Computed values

FeCoB2 [P21/m] | PET-OMat-S (machine-learned potential) | VRH shear modulus G 131.1 GPa | Young's modulus E in the Hill approximation 338.5 GPa | ν_VRH 0.291 | longitudinal acoustic velocity (polycrystalline average) 7.865 km/s | transverse sound velocity v_t of the polycrystalline aggregate 4.272 km/s | Debye temperature from elastic constants 713.0 K
Mg2PBr [P3m1] | r²SCAN | calculated E_g^dir 2.384 eV
PbSiGe2 [R3m] | PET-OMAD-S (machine-learned potential) | bulk elastic modulus 53 GPa
Ir4SiGe [P-6m2] | GGA-PBEsol | E_f -0.2 eV/atom
NbWO5 [I4mm] | GGA-PBE | DOS within ~0.2 eV of E_F 0.268 states/eV per atom
InPbSe [R-3m] | LDA (remark: doubtful: it relaxed to a cell whose proportions differ from the given one's by over 8%) | DOS within ~0.2 eV of E_F 0.183 states/eV per atom
rock-salt VN | GGA-PBEsol | E_f -1.2 eV/atom [experimental value: formation enthalpy = -217.2 kJ/mol (298 K)]
Y2AlInN4 [Cm] | PET-OMAD-S+D3(BJ) (machine-learned potential) | min. optical phonon freq. at Γ (imag. as negative) 93.24 1/cm
MgZnO2 [Pmmn], +3.6% uniaxial strain along [001] | r²SCAN | volume per atom 10 Å³ per atom
elpasolite Rb2NaInF6 | HSE | calculated electronic band gap 7.7 eV
Mn2TeO6 [P42/mnm] | r²SCAN | net spin moment 0.9 μB per atom
GeSc2S2Te2 [Cm], at 4 GPa | r²SCAN (remark: doubtful: the result may have an error that comes from the set-up or the analysis) | average distance from the Sc site to the atoms in its nearest-neighbour shell 2.711 angstrom
CoCuIn2 [P-6m2] | SCAN | calculated electronic band gap 0.0 eV
SnS2, freestanding sheet, +3% biaxial strain in its plane | PBE0@PBE | CBM depth below vacuum 4.6 eV
B4N3As [P3m1] | MS2 (remark: doubtful: it includes the strain energy of another functional's geometry) | E_f -0.4 eV/atom
2H-MoTe2, +1.5% uniaxial strain along [11-20] | GW (G0W0@PBEsol) | calculated E_g^dir 1.187 eV [experimental value: unstrained MoTe2 (P63/mmc): smallest direct gap = 1.06 eV (spectroscopic ellipsometry)]
ZrS3 [P21/m] | r2SCAN+D3(BJ) | min. optical phonon freq. at Γ (imag. as negative) 83.34 1/cm
Mn5FeSn2 [Amm2], at 5 GPa | GGA-PBE | DOS within ~0.2 eV of E_F 0.735 states/eV per atom | spin polarization near E_F 15.82 % | largest on-site spin moment 1.623 Bohr magnetons
TaGe [F-43m], at 4 GPa | GGA-PBEsol | DOS within ~0.2 eV of E_F 0.780 states/eV per atom | average Fermi velocity 4.003 10⁵ m/s
Mo2SSeTe2 [Cm] | rVV10 | cell length a 27.72 angstrom | cell length b 3.439 angstrom | lattice constant c 5.938 angstrom | ρ 6.669 g/cm³ | mean nearest-neighbor separation 2.569 angstrom | cell angle beta (conventional cell) 100.9 degrees
Cd3SSeTe [Imm2], +2% biaxial strain in the (001) plane | Stillinger-Weber (force field) | elastic strain energy 5.554 meV/atom | ⟨σ_∥⟩ (tension positive) 1.538 GPa
MgZn2O3 [Cmc21], +1.5% shear strain between [010] and [100] | LDA+U | calculated E_g^dir 2.207 eV [experimental value: MgZn2O3 (alloy, P63mc): band gap = 3.99 eV (film, optical transmission)]
Sr2ZrPbO6 [Pmm2], at 6 GPa | SCAN (remark: doubtful) | hole conductivity effective mass (directional harmonic mean) 1.089 m₀
KNa3In2Al2 [P-4m2] | GGA-PBEsol | DOS within ~0.2 eV of E_F 0.198 states/eV per atom